{"formula": "CaLa4Mo2O12", "sg": "P-1", "xc": "r2SCAN+U", "largest atomic moment [μB]": 0.51, "magnetisation [T]": 0.00, "lead of parallel spins over the best other order [meV per magnetic atom]": -1}
{"formula": "alpha-manganese molybdate", "sg": "C2/m", "xc": "r2SCANh", "largest atomic moment [μB]": 4.15, "magnetisation [T]": 0.00, "lead of parallel spins over the best other order [meV per magnetic atom]": -8}
{"formula": "Cr2SiO4 (chromium(II) orthosilicate)", "sg": "Fddd", "xc": "r2SCAN", "largest atomic moment [μB]": 2.88, "magnetisation [T]": 0.00, "lead of parallel spins over the best other order [meV per magnetic atom]": -220}
{"formula": "P3Sc5", "sg": "P63/mcm", "xc": "r2SCAN+rVV10", "remark": "the magnetic order is undecided", "largest atomic moment [μB]": 0.21, "magnetisation [T]": 0.00, "size of the spin polarisation at Fermi level [%]": 0.00, "lead of parallel spins over the best other order [meV per magnetic atom]": -4}
{"formula": "Ba2CoO9S3", "sg": "P-1", "xc": "r2SCAN+U", "largest atomic moment [μB]": 2.60, "magnetisation [T]": 0.00, "lead of parallel spins over the best other order [meV per magnetic atom]": -1}
{"formula": "AlGe5LuMn6", "sg": "P-6m2", "xc": "r2SCAN", "largest atomic moment [μB]": 3.15, "magnetisation [T]": 0.00, "size of the spin polarisation at Fermi level [%]": 0.00, "lead of parallel spins over the best other order [meV per magnetic atom]": -12}
{"formula": "OSnTi3", "sg": "Pm-3m", "xc": "r2SCAN+rVV10", "largest atomic moment [μB]": 0.62, "magnetisation [T]": 0.52, "size of the spin polarisation at Fermi level [%]": 11, "lead of parallel spins over the best other order [meV per magnetic atom]": 10}
{"formula": "Pd2Sc7Te2", "sg": "Imm2", "xc": "r2SCAN", "remark": "the magnetic order is undecided", "largest atomic moment [μB]": 0.09, "magnetisation [T]": 0.03, "size of the spin polarisation at Fermi level [%]": 3, "lead of parallel spins over the best other order [meV per magnetic atom]": 1}
{"formula": "Fe5Pt4", "sg": "I4/mmm", "xc": "r2SCAN", "largest atomic moment [μB]": 3.20, "magnetisation [T]": 1.59, "size of the spin polarisation at Fermi level [%]": 55, "lead of parallel spins over the best other order [meV per magnetic atom]": 96}
{"formula": "CoGaMn", "sg": "I4mm", "xc": "r2SCAN", "largest atomic moment [μB]": 3.55, "magnetisation [T]": 1.52, "size of the spin polarisation at Fermi level [%]": 100, "lead of parallel spins over the best other order [meV per magnetic atom]": 51}
{"formula": "PuPb2", "sg": "I41/amd", "xc": "r2SCAN", "largest atomic moment [μB]": 5.33, "magnetisation [T]": 0.00, "size of the spin polarisation at Fermi level [%]": 0.00, "lead of parallel spins over the best other order [meV per magnetic atom]": -29}
{"formula": "Cu2FePbTe4", "sg": "I-42m", "xc": "r2SCAN", "largest atomic moment [μB]": 3.34, "magnetisation [T]": 0.00, "size of the spin polarisation at Fermi level [%]": 0.00, "lead of parallel spins over the best other order [meV per magnetic atom]": -17}
{"formula": "CaCu2O6Sc2", "sg": "C2/m", "xc": "r2SCAN+U", "largest atomic moment [μB]": 0.59, "magnetisation [T]": 0.00, "lead of parallel spins over the best other order [meV per magnetic atom]": -188}
{"formula": "GeHfMn", "sg": "P-62m", "xc": "r2SCAN", "largest atomic moment [μB]": 3.35, "magnetisation [T]": 0.66, "size of the spin polarisation at Fermi level [%]": 2, "lead of parallel spins over the best other order [meV per magnetic atom]": 84}
{"formula": "L10 CoPt", "sg": "P4/mmm", "xc": "r2SCAN", "largest atomic moment [μB]": 2.20, "magnetisation [T]": 1.07, "size of the spin polarisation at Fermi level [%]": 59, "lead of parallel spins over the best other order [meV per magnetic atom]": 25, "experiment": "ordered moment = 1.7 μB (for Co, on a powder), net moment = 1.2 μB/atom"}
{"formula": "Co5Ge", "sg": "Cmmm", "xc": "r2SCAN", "largest atomic moment [μB]": 1.82, "magnetisation [T]": 1.46, "size of the spin polarisation at Fermi level [%]": 44, "lead of parallel spins over the best other order [meV per magnetic atom]": 117}
{"formula": "Ni5V", "sg": "C2/m", "xc": "r2SCAN", "remark": "the magnetic order is undecided", "largest atomic moment [μB]": 0.25, "magnetisation [T]": 0.10, "size of the spin polarisation at Fermi level [%]": 23, "lead of parallel spins over the best other order [meV per magnetic atom]": 0.0}
{"formula": "Pt2Ti3Zn", "sg": "Pmma", "xc": "r2SCAN", "largest atomic moment [μB]": 0.71, "magnetisation [T]": 0.00, "size of the spin polarisation at Fermi level [%]": 0.00, "lead of parallel spins over the best other order [meV per magnetic atom]": -17}
{"formula": "CrO6ScTe", "sg": "P-31c", "xc": "r2SCAN+U", "largest atomic moment [μB]": 2.42, "magnetisation [T]": 0.00, "lead of parallel spins over the best other order [meV per magnetic atom]": -7}
{"formula": "ordered Zr0.5Ti0.5F3", "sg": "Fm-3m", "xc": "r2SCAN+U", "largest atomic moment [μB]": 1.38, "magnetisation [T]": 0.00, "lead of parallel spins over the best other order [meV per magnetic atom]": -3}
{"formula": "langasite-type Fe3O14SbSi2Sr3", "xc": "r2SCAN+U+rVV10", "remark": "the magnetic order is undecided", "largest atomic moment [μB]": 3.83, "magnetisation [T]": 0.19, "lead of parallel spins over the best other order [meV per magnetic atom]": -16, "experiment": "ordered moment = 4.31 μB (for Fe, 1.8 K, neutron powder diffraction)"}
{"formula": "O7SrV3", "sg": "Pmmn", "xc": "r2SCAN+U", "largest atomic moment [μB]": 0.71, "magnetisation [T]": 0.00, "lead of parallel spins over the best other order [meV per magnetic atom]": -3}
{"formula": "CuO8P2V", "sg": "P21/m", "xc": "r2SCAN+U", "largest atomic moment [μB]": 0.84, "magnetisation [T]": 0.00, "lead of parallel spins over the best other order [meV per magnetic atom]": -5}
{"formula": "Mn3N", "sg": "P6322", "xc": "r2SCAN", "largest atomic moment [μB]": 3.11, "magnetisation [T]": 0.00, "size of the spin polarisation at Fermi level [%]": 0.00, "lead of parallel spins over the best other order [meV per magnetic atom]": -100}
{"formula": "Mg2MnNb2O8", "sg": "C2/c", "xc": "r2SCAN+U", "largest atomic moment [μB]": 4.20, "magnetisation [T]": 0.00, "lead of parallel spins over the best other order [meV per magnetic atom]": -2}
{"formula": "Mn2Co", "sg": "I4/mmm", "xc": "r2SCAN", "largest atomic moment [μB]": 3.40, "magnetisation [T]": 0.00, "size of the spin polarisation at Fermi level [%]": 0.00, "lead of parallel spins over the best other order [meV per magnetic atom]": -183}
{"formula": "Pd5V4", "sg": "I4/mmm", "xc": "r2SCAN", "largest atomic moment [μB]": 1.54, "magnetisation [T]": 0.00, "size of the spin polarisation at Fermi level [%]": 0.00, "lead of parallel spins over the best other order [meV per magnetic atom]": -47}
{"formula": "Gd4Te7", "sg": "P2", "xc": "r2SCAN+rVV10", "largest atomic moment [μB]": 7.06, "magnetisation [T]": 0.00, "lead of parallel spins over the best other order [meV per magnetic atom]": -3}
{"formula": "Nd5V2O12", "sg": "C2/m", "xc": "r2SCAN", "remark": "4f moments left out; the magnetic order is undecided", "largest atomic moment [μB]": 0.41, "magnetisation [T]": 0.00, "lead of parallel spins over the best other order [meV per magnetic atom]": -1}
{"formula": "Ca2Ni5Cu12", "sg": "R-3m", "xc": "r2SCAN", "largest atomic moment [μB]": 0.36, "magnetisation [T]": 0.04, "size of the spin polarisation at Fermi level [%]": 4, "lead of parallel spins over the best other order [meV per magnetic atom]": 7}
{"formula": "CdTi", "sg": "P4/nmm", "xc": "r2SCAN", "largest atomic moment [μB]": 0.53, "magnetisation [T]": 0.00, "size of the spin polarisation at Fermi level [%]": 0.00, "lead of parallel spins over the best other order [meV per magnetic atom]": -4}
{"formula": "Ba2NiO6Te", "sg": "Fm-3m", "xc": "r2SCAN+U", "largest atomic moment [μB]": 1.73, "magnetisation [T]": 0.00, "lead of parallel spins over the best other order [meV per magnetic atom]": -25}